Compound  Symmetry  Case  Method  Remark  Result  experiment
Nb2Ta4Mo3  P-3m1  on the lattice of Nb2W4Mo3  DFT (PBEsol)  -  basal-plane ρe-ph at 300 K 8.509 μΩ-cm; phonon-limited electrical resistivity ρc at 300 K 9.326 μΩ-cm; λep 0.488; electron mean free path λ (300 K) 7.580 nm  -
Ta4NbWC3  P3m1  -  r2SCAN meta-GGA  -  basal-plane ρe-ph at 300 K 18.92 μΩ-cm; phonon-limited electrical resistivity ρc at 300 K 13.60 μΩ-cm; λep 0.239; electron mean free path λ (300 K) 12.94 nm  -
white tin (Sn)  -  -  r2SCAN meta-GGA  -  basal-plane ρe-ph at 300 K 9.380 μΩ-cm; phonon-limited electrical resistivity ρc at 300 K 15.99 μΩ-cm; λep 0.787; electron mean free path λ (300 K) 8.647 nm  resistivity 9.013 μΩ cm (in the basal plane, 273 K), resistivity 13.1 μΩ cm (single crystal, along c, at normal temperature), electron–phonon coupling constant 0.6 (by McMillan's formula, inverted McMillan formula from Tc and the Debye temperature)
CuAuIn4  P4/mmm  -  r2SCAN meta-GGA  -  basal-plane ρe-ph at 300 K 6.889 μΩ-cm; phonon-limited electrical resistivity ρc at 300 K 7.254 μΩ-cm; λep 0.353; electron mean free path λ (300 K) 16.68 nm  -
Ir  R-3m  -  r2SCAN meta-GGA  -  basal-plane ρe-ph at 300 K 8.834 μΩ-cm; phonon-limited electrical resistivity ρc at 300 K 11.11 μΩ-cm; λep 0.547; electron mean free path λ (300 K) 5.484 nm  Ir (Fm-3m): resistivity 5.3 μΩ cm (298 K, near room temperature), electron–phonon coupling constant 0.34 (by McMillan's formula)
trigonal SnZrYC  #164  on the lattice of ScZrSnC  r2SCAN meta-GGA  doubtful  basal-plane ρe-ph at 300 K 20.90 μΩ-cm; λep 0.326; electron mean free path λ (300 K) 7.439 nm  -
LaRu2GeSi  I4mm  on the lattice of LaCo2GeSi  r2SCAN meta-GGA  -  basal-plane ρe-ph at 300 K 24.67 μΩ-cm; phonon-limited electrical resistivity ρc at 300 K 13.16 μΩ-cm; λep 0.324; electron mean free path λ (300 K) 7.732 nm  -
rock-salt ZrN  Fm-3m  -3% uniaxial strain along [111]  r2SCAN meta-GGA  -  basal-plane ρe-ph at 300 K 13.95 μΩ-cm; phonon-limited electrical resistivity ρc at 300 K 13.54 μΩ-cm; λep 0.803; electron mean free path λ (300 K) 5.153 nm  unstrained ZrN (Fm-3m): electron–phonon coupling constant 0.6266 (by McMillan's formula); unstrained ZrN (fcc, Fm-3m): resistivity 21 μΩ cm
Mg2ScPd3  P4/mmm  -  r2SCAN meta-GGA  -  basal-plane ρe-ph at 300 K 8.413 μΩ-cm; phonon-limited electrical resistivity ρc at 300 K 6.447 μΩ-cm; λep 0.250; electron mean free path λ (300 K) 13.77 nm  -
hexagonal Ti4C2AsP  #187  on the lattice of Ti4C2SbP  DFT (PBEsol)  -  basal-plane ρe-ph at 300 K 48.15 μΩ-cm; phonon-limited electrical resistivity ρc at 300 K 48.73 μΩ-cm; λep 0.696; electron mean free path λ (300 K) 2.991 nm  -
tetragonal PdCaN  #131  -  DFT (PBEsol)  -  basal-plane ρe-ph at 300 K 4.283 μΩ-cm; phonon-limited electrical resistivity ρc at 300 K 121.9 μΩ-cm; λep 0.126; electron mean free path λ (300 K) 22.53 nm  -
hexagonal MoZr2HfN4  #187  -  r2SCAN meta-GGA  -  basal-plane ρe-ph at 300 K 134.1 μΩ-cm; phonon-limited electrical resistivity ρc at 300 K 115.4 μΩ-cm; λep 1.016; electron mean free path λ (300 K) 2.412 nm  -
WNbCu3Al3  P4mm  -  r2SCAN meta-GGA  -  basal-plane ρe-ph at 300 K 50.70 μΩ-cm; phonon-limited electrical resistivity ρc at 300 K 83.32 μΩ-cm; λep 0.649; electron mean free path λ (300 K) 2.438 nm  -
tetragonal Pd2BaP2  #123  -  r2SCAN meta-GGA  -  basal-plane ρe-ph at 300 K 14.25 μΩ-cm; phonon-limited electrical resistivity ρc at 300 K 39.31 μΩ-cm; λep 0.341; electron mean free path λ (300 K) 12.60 nm  -
rhombohedral AlCuMo3Nb3  #146  -  DFT (PBEsol)  doubtful  basal-plane ρe-ph at 300 K 158.9 μΩ-cm; phonon-limited electrical resistivity ρc at 300 K 129.7 μΩ-cm; λep 1.199; electron mean free path λ (300 K) 1.083 nm  -
EuGe2-type BaSi2  -  at 6 GPa  r2SCAN meta-GGA  -  basal-plane ρe-ph at 300 K 20.57 μΩ-cm; phonon-limited electrical resistivity ρc at 300 K 43.31 μΩ-cm; λep 0.421; electron mean free path λ (300 K) 8.482 nm  -